crystal & symmetry & case & measured & theory & result \\
\hline
YNbO4 & P21 & - & - & GGA-PBEsol & lattice parameter a 5.161 Å; lattice constant b 5.178 Å; length of lattice vector c 5.334 Å \\
SiGe & Cm & Bi-on-Ge substitution (Bi_Ge) (next to 1 Ge and 3 Si), biaxially strained by -1% in the (10-10) plane ({211} in cubic notation), substituted fraction 1/27 & - & GGA-PBEsol & lattice parameter a 6.882 Å; lattice constant b 3.892 Å; length of lattice vector c 9.521 Å; average nearest-neighbor distance at the 4-coordinate dopant site 2.636 Å; change in average atomic volume 0.888 % \\
HfTiC2 & P4/mmm & W-on-Ti substitution (W_Ti), sublattice concentration 1/8 & - & GGA-PBEsol & lattice parameter a 3.163 Å; length of lattice vector c 4.454 Å; average nearest-neighbor distance at the 6-coordinate dopant site 2.209 Å; change in average atomic volume -0.189 % \\
KSnAs & P63mc & - & a = 4.1, c = 12.824 Å (298 K, powder XRD) & r²SCAN & lattice parameter a 4.138 Å; length of lattice vector c 12.81 Å \\